KSbTe2 [C2/c] was studied in DFT-r2SCAN, where its formation enthalpy equals -0.61 eV per atom. Within DFT-HSE06, La3Cd2 [I4/mmm] is found to have a volume per atom of 32.3 Å^3/atom. Within DFT-r2SCAN, ScTiNi₄Al₂ [P4/mmm] is found to have a calculated bandgap of 0.00 eV. AuAlS2 [P42/m] was studied in DFT-HSE06, where its calculated minimum direct band gap equals 4.679 eV. Within DFT-r2SCAN, Al₂NP [Pmn2₁] (-1.5% biaxial strain parallel to (001)) is found to have an a-axis length of 3.373 Å, a unit-cell edge length b of 6.078 Å, a c lattice constant of 5.578 Å, a crystallographic density D_x of 2.874 g cm⁻³, an average nearest-neighbor distance of 2.001 Å and a min. Al–1NN distance of 1.891 Å. Li2MnSnSe4 [I-4] (+3% biaxial strain in the (001) plane, other dimensions held) was studied in SCAN, where its magnetization M equals 0.00 μB per atom. AlB₂P₂Sb [P3m1] (constrained to the GaB₂P₂Sb lattice) was studied in PET-OMat-S (machine-learned potential) (remark: without LO-TO splitting), where its ω_max(Γ) equals 706 cm⁻¹. Within rVV10, BeCu₂GeTe₄ [I-42m] is found to have a calculated bandgap of 0.00 eV. Within r2SCAN+SOC, HfTiZnIn [P4mm] is found to have an average DOS within approximately ±0.2 eV of the Fermi level of 0.938 states/eV per atom and an avg. Fermi velocity v_F of 2.615 10⁵ m/s. RbKAu₂SeS [Amm2] was studied in DFT-PBEsol, where its hole effective mass m_h* harmonically averaged over directions equals 0.786 m0, its G_VRH equals 6.73 GPa, its aggregate Young's modulus Y (VRH) equals 17.44 GPa, its ν_VRH equals 0.295 and its longitudinal sound velocity v_l (polycrystalline) equals 1.981 km s⁻¹. BaNb2O6 [C2/m] was studied in r2SCAN+D3(BJ) (remark: doubtful: it includes the strain energy of another functional's geometry), where its formation enthalpy equals -3.09 eV per atom. Within DFT-PBEsol, ordered Pt₅In₀.₅Ga₀.₅ [C2/m] is found to have a formation enthalpy of -0.25 eV per atom. AcSCl [F-43m] (-1% biaxial strain in the (111) plane) was studied in DFT-HSE06, where its lowest zone-centre optic mode frequency (negative when imaginary) equals 150.4 cm⁻¹. Within DFT-r2SCAN, BaCaZnSb₂ [Cmc2₁] is found to have a lowest zone-centre optic mode frequency (negative when imaginary) of 50.40 cm⁻¹, an orientation-averaged phonon thermal conductivity at 300 K of 1.814 W m-1 K-1 and an average lattice thermal conductivity of the isotopically pure crystal at 300 K of 1.831 W m-1 K-1. In the lab, WB (I41/amd) shows a volume of 10.27 Å³/atom (diffraction). Within PET-MAD-S 1.6 (machine-learned potential), orthorhombic tungsten monoboride is found to have a volume per atom of 10.3 Å^3/atom. Within DFT-HSE06, KIF2 [P63/mmc] is found to have a crystallographic density D_x of 3.170 g cm⁻³, an average nearest-neighbor distance of 2.267 Å, an a-axis length of 4.424 Å and an average K-site bond length (6 nearest neighbors) of 2.762 Å. Pb4AtI7 [Cm] was studied in BEEF-vdW (remark: doubtful), where its hole effective mass m_h* harmonically averaged over directions equals 2.094 m0. Within r2SCAN+D3(BJ)-ATM, In2Ga3P4Sb [R3m] (-1.6% biaxial strain in the (0001) plane) is found to have a volume per atom of 23.3 Å^3/atom. Within DFT-HSE06, In₄AlP₄Sb [Imm2] (+1.5% axial strain in the [010] direction) is found to have a calculated bandgap of 0.99 eV. Within HSE06+BSE, gallium niobate (GaNbO₄) [F-43m] is found to have an electron–hole binding energy of the lowest direct excitonic state of 2.475 eV, an E_opt (first bright exciton) of 4.343 eV and a refractive index at 589 nm including excitonic effects of 1.712. ScCuTe2 [P-421m] was studied in DFT-r2SCAN, where its crystallographic density D_x equals 5.998 g cm⁻³, its average nearest-neighbor distance equals 2.732 Å, its a-axis length equals 6.635 Å, its c lattice constant equals 4.575 Å and its average Te-site bond length (5 nearest neighbors) equals 2.830 Å. Within DFT-r2SCAN, SrPdAs [P6₃/mmc] (constrained to the SrPdP lattice) is found to have a lowest zone-centre optic mode frequency (negative when imaginary) of 69.39 cm⁻¹. NaAlPH [P6₃mc] (P = 5 GPa) was studied in DFT-r2SCAN, where its a-axis length equals 3.790 Å, its c lattice constant equals 10.06 Å, its crystallographic density D_x equals 2.176 g cm⁻³, its average nearest-neighbor distance equals 1.974 Å, its min. P–1NN distance equals 2.321 Å and its first-shell P bond distance (max.) equals 2.321 Å. Be₂ZnHgS₄ [P-42m] was studied in DFT-HSE06, where its calculated minimum direct band gap equals 2.970 eV.